First-principles data

Task: estimate the r2SCAN result for GeIrO4 [Cmmm].
Answer: volume 10.1 Å³/atom

Task: estimate the HSE06 result for AgCu2SbTe4 [I-4].
Answer: volume 29.8 Å³/atom

Q: What does r2SCAN give for HfIrZn [Pnma]?
A: The volume is 16.8 Å³/atom.

Q: What does PBE0 give for HfMgNa2O12P2S [Cc]?
A: The volume is 13.2 Å³/atom.

Task: estimate the r2SCAN result for LiNb3O8 [P2_1/c].
Answer: volume 11.5 Å³/atom
Measurements on it find a volume of 11.40 Å³/atom (diffraction).

Task: estimate the r2SCAN result for AlHf4P [I422].
Answer: volume 18.8 Å³/atom

Task: estimate the r²SCANh result for BeMgTe2 [I-42d].
Answer: volume 27.6 Å³/atom

Task: estimate the r²SCAN+rVV10 result for AcGaN [P4/nmm].
Answer: volume 19.9 Å³/atom

Task: estimate the r²SCAN+rVV10 result for Bi2Sn3Te6 [R-3m].
Answer: volume 33.4 Å³/atom

Task: estimate the HSE06 result for CaNb3O6 [Immm].
Answer: volume 12.1 Å³/atom

Q: What does r2SCAN give for Zr3Ru4In [Im-3m]?
A: The volume is 16.9 Å³/atom.

Task: estimate the r2SCAN result for Cu2Sc [I4/mmm].
Answer: volume 14.8 Å³/atom

Q: What does r2SCAN give for In2O7Ti2 [Pnma]?
A: The volume is 11.2 Å³/atom.

Task: estimate the r2SCAN result for BMo [I4_1/amd].
Answer: volume 10.3 Å³/atom
As measured, BMo (I41/amd) has a volume of 10.23 Å³/atom (diffraction).

Q: What does r2SCAN give for Cs3Rb(O2)4 [I-42m]?
A: The volume is 24.3 Å³/atom.

Q: What does LDA give for α-BiLi?
A: The volume is 22.3 Å³/atom.